We ran MACE-MPA-0 (machine-learned potential) on MgHgO₂ (space group C2/c) and found that its wavenumber of the lowest-lying optical phonon at the Brillouin zone centre (negative if imaginary) is 45.77 cm⁻¹. When Co replacing Cu in Y₄RuCu₂Zn (space group R3̄m) (1 of 8 replaced) is calculated with DFT-HSE06, the energy of substitution is 0.8 eV. We ran DFT-r2SCAN on the (100) surface of La2Pd2Cu (space group Immm) (6.8 Å film) and found that its N(E) within ~0.2 eV of EF is 0.885 states/eV per atom. We ran TM on a (112̄0)-oriented surface of InGaTe (space group P3m1) (film 6.2 angstroms in thickness) and found that its E_vac − EF is 3.7 eV. We ran r2SCAN+D3(BJ)-ATM on WMoS₃Se (space group Pmc2₁) and found that its atomic volume is 19 Å³ per atom. When a neutral vanadium self-interstitial in TiVSn₂S₈ (space group C2/m) (vs. pure elements, 24 atoms/cell) is calculated with DFT-PBEsol, the E_f is -1.1 eV. When CsCo2Se2 (space group I4/mmm) is calculated with DFT (LDA), the N(E) within ~0.4 eV of EF is 0.901 states/eV per atom, the degree of spin polarisation around EF is 20.14 % and the largest atomic spin magnetic moment is 0.653 μB. When it is measured, the ordered moment is 0.52 μB (single crystal, for Co, SQUID-VSM magnetisation). We ran DFT-r2SCAN on Mn₃Fe₂Co₂ (space group R3m) and found that its N(E) within ~0.2 eV of EF is 1.397 states/eV per atom. When As replacing Si in ZrPd₂Si₂ (space group I4/mmm) (1 of 10 replaced) is calculated with r2SCAN+rVV10, the energy of substitution is 0.6 eV. We ran DFT-PBEsol on In replacing Al in Ga₃AlNP₃ (space group Pmm2) (1 of 4 replaced) and found that its energy of substitution is 1.1 eV. We ran rev-vdW-DF2 on Bi replacing Sn in SnGe₃Te₄ (space group R3m) (1 of 4 replaced) and found that its theoretical gap between the highest occupied and lowest unoccupied levels is 0.000 eV. When Ti replacing Cu in copper monoxide (CuO) (space group P4₂/mmc) (1 of 16 replaced) is calculated with DFT-PBEsol (remark: doubtful: the cells may be in different spin or electronic states, so their differences needn't come from the stated change), the total magnetization of the cell is 0.031 μB. When a (010)-oriented surface of LiLa₂O₃H (space group Immm) (film 5.6 angstroms in thickness) is calculated with DFT-PBEsol, the CBM depth below vacuum is 2.0 eV. We ran DFT-PBEsol on Y₆NiSi₂ (space group P6̄2m) and found that its ΔHf is -0.5 eV/atom. We ran optB88-vdW on PdAg4Sn (space group C2/m) and found that its theoretical VBM–CBM gap is 0.0 eV. When a (101)-oriented surface of Ti₄CoGe₃ (space group I4/mcm) (film 4.4 angstroms in thickness) is calculated with DFT-PBEsol, the N(E) within ~0.2 eV of EF is 0.982 states/eV per atom. When TlHCl2 (space group P21/m) is calculated with r2SCAN+rVV10 (remark: doubtful), the lattice parameter c is 9.356 Å and the average interlayer spacing is 9.258 Å. We ran DFT-PBEsol on Ga₃Al₂AsP₃Sb (space group C2) (remark: doubtful) and found that its reciprocal of the direction-averaged inverse hole effective mass is 0.221 m_0. We ran MACE-MPA-0+D3(BJ) (machine-learned potential) on a neutral Te self-interstitial in HgZnSeTe (space group P3m1) (vs. pure elements, 32 atoms/cell) and found that its E_f is 2.4 eV. We ran vdW-DF-C09 on Co₃Ni₂Ag₃ (space group Cmmm) and found that its N(E) within ~0.4 eV of EF is 1.308 states/eV per atom, its degree of spin polarisation around EF is -75.65 % and its largest atomic spin magnetic moment is 1.740 μB. We ran DFT-HSE06 on Ca replacing In in D019 Ti₃In (space group P6₃/mmc) (1 of 6 replaced) and found that its N(E) within ~0.4 eV of EF is 0.699 states/eV per atom. We ran DFT-r2SCAN on Mo₄Al₄B₁₅C (space group Cm) and found that its a is 10.19 Å, its unit cell dimension b is 5.906 Å and its lattice parameter c is 8.503 Å. We ran DFT-HSE06 on a neutral Zn-on-Sr antisite defect (7-fold site) in Sr₃Zn₃Al (space group P1̄) (cell size N_atoms = 28) and found that its N(E) within ~0.4 eV of EF is 0.536 states/eV per atom. We ran HISS on La₃Te₂S (space group P3̄m1) and found that its N(E) within ~0.4 eV of EF is 0.492 states/eV per atom. When Na₂CdBr₂Cl₂ (space group Cmmm) is calculated with DFT-PBEsol, the conduction-band effective mass is 0.36 m_0. We ran SevenNet-l3i5 (machine-learned potential) on MnFe₃PdNi₅ (space group Pmm2) and found that its ΔHf is -0.1 eV/atom. We ran DFT-HSE06 on Mg₇Sc (space group Fm3̄m) and found that its N(E) within ~0.4 eV of EF is 0.603 states/eV per atom. When a (110)-oriented surface of Ca₃Zn₂Si₄ (space group C2/m) (film 7.7 angstroms in thickness) is calculated with DFT-PBEsol, the E_surf is 1.1 J/m². When Al₄Sb₃P (space group Imma) is calculated with HSE12s (remark: doubtful: it includes the strain energy of another functional's geometry), the mixing enthalpy with respect to P42/mnm AlP and P42/mnm AlSb is 44.12 meV/atom. We ran HSE12s on a (112̄0)-oriented surface of Ga₄AlN₂P₃ (space group R3m) (film 3.6 angstroms in thickness) and found that its theoretical direct band gap is 3.237 eV. We ran MS-B86bl on a neutral Pd-on-Co antisite defect in V₆CoPd (space group Pm3̄) (vs. pure elements, 32 atoms/cell) (remark: doubtful: it includes the strain energy of another functional's geometry) and found that its E_f is -0.1 eV. When Y₂AgAl₈ (space group Cmmm) is calculated with DFT-PBEsol, the N(E) within ~0.4 eV of EF is 0.354 states/eV per atom.